First-principles data

Q: What does r²SCAN give for C substituting for N (next to 1 B) in La2YNi2B2N3 (space group I4/mmm) (1 in 15)?
A: The substitution energy E_sub is 2.4 eV.

Task: estimate the BEEF-vdW result for Ta2NbMoB4 (space group Amm2).
Answer: density of states N(E) averaged over approximately E_F ± 0.4 eV 0.324 states/eV per atom

Task: estimate the PBEsol0 result for a neutral antimony vacancy defect (Vac_Sb) in Cs2TiSb2 (space group Ibam) (30-site supercell).
Answer: calculated widest band gap in the vicinity of the Fermi level 1.491 eV, calculated occupied-unoccupied gap 1.491 eV, total spin moment m_s of the cell 1 μB and maximum atom-resolved spin moment 1.073 μB

Task: estimate the r²SCAN result for Pb3SeSTe (space group C2/c) (remark: doubtful).
Answer: hole effective mass (harmonic mean over directions) 0.129 m₀

Q: What does LDA give for the (1 0 0) NpRu2Si2 surface (space group I4/mmm) (film 4.1 angstroms in thickness) (remark: doubtful: the result may have an error that comes from the set-up or the analysis)?
A: The maximum atom-resolved spin moment is 3.286 μB.

Task: estimate the r²SCAN result for a neutral tellurium vacancy defect (Vac_Te) in Cs3TeO4F (space group P-43m) (36-atom host supercell, chemical potentials taken from the elemental phases).
Answer: defect formation enthalpy ΔH_f 10.8 eV

Q: What does HISS+SOC give for the (101) surface of Ba4CaF10 (space group I4/m) (10.2 Å film)?
A: The E_vac − E_VBM is 9.2 eV.

Q: What does HSE06 give for Ir7Rh3 (space group C2/m)?
A: The calculated electronic band gap is 0.0 eV.

Task: estimate the r²SCAN result for Y2CuS2Te2O14 (space group P-1).
Answer: unit cell dimension a 5.163 Å, b-axis length 7.847 Å and lattice parameter c 8.132 Å
Measurements on it find a = 5.165, b = 7.815, c = 8.101 Å (298 K, X-ray diffraction, on the paper's own axes).

Task: estimate the PET-MAD-S 1.6 (machine-learned potential) result for Hf5AlPb2 (space group I4/mcm) (remark: without LO-TO splitting).
Answer: top zone-centre optical mode 333 cm-1

Q: What does HSE06 give for LaMnSbO6 (space group P312)?
A: The unit cell dimension a is 5.112 Å, the lattice parameter c is 5.216 Å, the mass per unit volume is 5.791 g/cm^3, the average nearest-neighbor distance ⟨d_NN⟩ is 1.968 Å and the closest atom–atom distance is 1.898 Å.

Q: What does r²SCAN give for a neutral barium vacancy defect (Vac_Ba) in Ba2LaCo2TaO8 (space group P4/mmm) (28-site supercell)?
A: The density of states N(E) averaged over approximately E_F ± 0.4 eV is 0.264 states/eV per atom, the spin polarisation near the Fermi level is -61.67 %, the total spin moment m_s of the cell is 12.23 μB and the maximum atom-resolved spin moment is 2.667 μB.